Simulation summary

| Crystal | Space group | Case | observed | Method | Volume [Å³/atom] |
|---|---|---|---|---|---|
| WMo$_{2}$C$_{3}$ | P-6m2 | -2% uniaxial strain parallel to [1-100] | - | GGA-PBEsol | 10 |
| SrAl$_{4}$O$_{7}$ | C2/c | -3.6% uniaxial strain parallel to [100] | unstrained SrAl4O7 (C2/c): volume = 13.03 Å³/atom (diffraction) | rigid-ion Morse (force field) | 12 |
| NiBrI | R3m | - | - | MACE-MPA-0+D3(BJ) (machine-learned potential) | 26 |
| TaGa3 | I4/mmm | - | volume = 16.05 Å³/atom (diffraction) | PET-MAD-S 1.6 (machine-learned potential) | 15 |
| Mg$_{4}$MnO$_{5}$ | I4/mmm | (001) biaxial strain, ε = -2% | - | MACE-MPA-0 (machine-learned potential) | 10 |
| In$_{3}$Ga$_{3}$P$_{4}$As$_{2}$ | Cm | - | - | PET-OMAD-S (machine-learned potential) | 24 |
| rhombohedral AlF$_{3}$ | - | - | volume = 10.92 Å³/atom (diffraction) | r²SCAN | 11 |
| LaCuNCl | R3m | at p = 6 GPa | - | PET-MAD-S 1.6 (machine-learned potential) | 21 |
| MoTe$_{4}$Br | P-1 | at p = 4 GPa | - | r²SCAN+rVV10 | 27 |
| CoPd$_{3}$Ni$_{2}$ | Amm2 | (001) biaxial strain, ε = +2% | - | EAM (force field) | 13 |
| Ti$_{3}$Se$_{4}$ | C2/m | - | - | r²SCAN | 20 |
| tetragonal SrC$_{2}$ | - | - | volume = 19.09 Å³/atom (diffraction) | GGA-PBE | 19 |
| rock-salt BaO | Fm-3m | - | - | r²SCAN | 22 |
| HfTaO$_{4}$ | P-4m2 | - | - | MACE-MPA-0 (machine-learned potential) | 11 |
| WS$_{3}$ | P6/mmm | at p = 1 GPa | - | GFN1-xTB (tight binding) | 27 |
| Mn$_{3}$Co$_{3}$Ni$_{2}$N$_{2}$ | P-4m2 | - | - | GGA-PBEsol | 10 |
| In$_{2}$GaSb$_{3}$ | Imm2 | - | - | PET-MAD-S 1.6 (machine-learned potential) | 33 |
| ordered Mg$_{0.75}$Cd$_{0.25}$ | Pm-3m | +0.8% uniaxial strain parallel to [001] | - | CHGNet 0.3.0 (machine-learned potential) | 22 |
| YSc$_{5}$GaN$_{7}$ | Cm | (001) biaxial strain, ε = +0.8% | - | GGA-PBEsol | 12 |
| InAlPSb | P3m1 | - | - | PBE+D3(BJ) | 27 |
| ZrGeO$_{4}$ | P-4m2 | - | ZrGeO4 (I41/a): volume = 10.41 Å³/atom (diffraction) | GGA-PBEsol | 11 |
| GeSiO4 | F-43m | - | - | LAK | 19 |
| ordered Ge$_{0.25}$Si$_{0.75}$ | Fmm2 | (100) biaxial strain, ε = +1% | - | PET-MAD-S 1.6 (machine-learned potential) | 22 |
| EuSnSb2 | P3m1 | - | - | GGA-PBEsol | 41 |
| In2SSe2 | P3m1 | - | - | PBE+D4 | 25 |
| TlReS$_{4}$ | I4$_{1}$/amd | - | - | revTPSS | 30 |
| Mo3SnSe8 | P-6m2 | - | - | r²SCAN+rVV10 | 22 |
| alpha-MgH2 | P42/mnm | - | volume = 10.27 Å³/atom (diffraction) | LAK | 10 |
| N-phase NaNbO$_{3}$ | - | +1.5% uniaxial strain parallel to [0001] | unstrained NaNbO3 (R3c): volume = 11.93 Å³/atom (84 K, diffraction) | vdW-DF2 | 13 |
| NaLaTi$_{2}$O$_{6}$ | P4/mmm | - | - | GGA-PBE | 12 |
| WN | P6$_{3}$mc | - | WN (P-6m2): volume = 10.23 Å³/atom (diffraction) | PET-MAD-S 1.6 (machine-learned potential) | 12 |
| W$_{3}$Mo$_{3}$Co$_{7}$ | R3m | +1% uniaxial strain parallel to [0001] | - | PET-OMat-S (machine-learned potential) | 13 |